First-principles data

mercury defect in GaN; VASP (HSE06 on PBE+U geometries); defect level above the VBM 0.9931 eV; E_b (hole capture) 0.605 eV; DLTS signal peak temperature T_p 569 K; emitted photon energy hν 2.06 eV
CuAlO2 grown in a hydrogen ambient (10^0 bar, 910 °C, anion share 0.7, Cu share 1) with Mg at a doping level of 10^20.3 cm⁻³ and given a post-growth anneal at 600 °C; our DFT code (r2SCAN) (remark: hydrogen from H2 or its compound with the anion, whichever gives it the lower chemical potential; in holes, at the solubility limit); log10 doping limit (cm⁻³) 20.63
cubic AuCa2Pt (space group Fm-3m, No. 225); r²SCAN; ρ 8.86 g/cm^3; energy above the lowest-energy combination of other phases 23 meV atom⁻¹; cohesion energy 4.21 eV atom⁻¹; total DOS at the Fermi energy 0.51 per eV per atom
rock salt strontium monoxide; r²SCAN; weighted surface energy γ̄ (Wulff shape) 0.62 J/m^2; flatness of the minimum-surface-energy crystal shape 1; elongation of the Wulff shape 1; ΔE_f (5 nm particle) -2.876 eV atom⁻¹
GeOF2 (space group P21/c); r2SCAN+rVV10; magnetic moment per atom 0.00 μB per atom
rhombohedral AsS2Zr2 (space group R-3m, No. 166); r²SCAN; ρ 4.72 g/cm^3; energy above the lowest-energy combination of other phases 62 meV atom⁻¹; cohesion energy 5.59 eV atom⁻¹; total DOS at the Fermi energy 0.43 per eV per atom
−0.4%-strained heterostructure on GaN with the barrier sequence (AlN)_9(InN)_1, a top contact of NbN and In incorporated in channel plane 5; our DFT code (LDA) (remark: planes in order from the GaN); 2DEG density 19.4 10¹²/cm²; averaged barrier height φ_avg 2.08 eV; buckling height of the least buckled nitride plane 0.55 Å; depth of the electron gas 9.60 Å; energy spacing of the quantised sub-bands 0.880 eV
trigonal O3SbTl (space group P-31c, No. 163); vdW-DF3-opt2; volume 17.9 Å3/atom [experiment: O3SbTl (P6322): volume 17.40 Å³/atom (diffraction)]
orthorhombic Ga2SiZr5 (space group Cmcm, No. 63); the learned potential PET-MAD, at its own relaxed structure and not DFT's; MLIP-relaxed volume 20.05 Å3/atom; E_f (MLIP energies, MLIP-relaxed geometries) -0.698 eV atom⁻¹; energy relative to competing phases from a machine-learning potential at its own optimized geometries 13 meV atom⁻¹
BN: monolayer hexagonal BN with 2 B and 2 O added, and 1 N removed, structure a029f7; our DFT code (PBEsol); energy relative to the starting structure -3.24 eV
Al3GaSb4 with a thickness of 1.55 µm and a doping concentration of 1 × 10¹⁵ cm⁻³; PBE phonon scattering with HSE06-matched bands in an energy-diffusion equation; electron drift velocity at breakdown 0.467 10⁷ cm/s
GaAs grown at 950 °C (anion share 0.5) with Be at a doping level of 10^19.4 cm⁻³; HSE (33% exact exchange) defect energies in mass action; log10 of the hole concentration in cm⁻³ 19.40
orthorhombic AlBa2Pt2 (space group Immm, No. 71), (001) surface plane; PBE; surface energy per unit area 0.34 J/m^2
triclinic Ga8Mg7O28Y6 (space group P-1, No. 2); r²SCAN; computed energy band gap 3.55 eV
cubic Be2IrPt (space group Fm-3m, No. 225); PBE; ΔE_f -0.70 eV atom⁻¹
cubic BrCl3Cu4 (space group P-43m, No. 215); r2SCAN+rVV10; magnetic moment per atom 0.00 μB per atom
gallium-doped germanium grown at 900 °C with a dopant concentration of 10^20.06 cm⁻³; HSE (25% exact exchange in Si, 33% in Ge) defect energies in mass action (remark: an upper limit); log10 of the compensating charge concentration in cm⁻³ 12
pyrochlore cadmium pyroantimonate, ion: Cu, by: interstitial; the learned potential PET-MAD (on structures that it relaxed and DFT didn't); ML-potential diffusion barrier for interstitial Cu 2.29 eV; energy barrier for interstitial copper migration in three dimensions from a machine-learned interatomic potential 2.29 eV
rhombohedral Al4Cs6O9 (space group R-3m, No. 166); r²SCAN; volume 19.3 Å3/atom
monoclinic Te6TiZr (space group Pm, No. 6); r2SCAN+rVV10; ΔE_f -0.70 eV atom⁻¹
CsAuH2 (space group P4/mmm); r²SCAN; ρ 5.88 g/cm^3; energy above the lowest-energy combination of other phases 5 meV atom⁻¹; cohesion energy 2.50 eV atom⁻¹
PbFCl-type calcium hydride chloride (space group P4/nmm, No. 129), face: (0 0 1); r²SCAN; {001} Wulff area fraction 66 %
InAs–GaAs alloy (47% GaAs) with carbon doping of 10^16.1 cm⁻³, grown at 500 °C (anion share 0.6, hydrogen pressure 10^−1 bar) and post-annealed at 400 °C; VASP (PBEsol with hybrid band edges); log10 of the hole concentration in cm⁻³ 7.303; acceptor ionization energy E_A 0.0179 eV; log10 of the compensating charge concentration in cm⁻³ 15.75; thermodynamic supersaturation 1.51 eV
B2 HfPt (space group Pm-3m, No. 221); PBE; magnetic moment per atom 0.00 μB per atom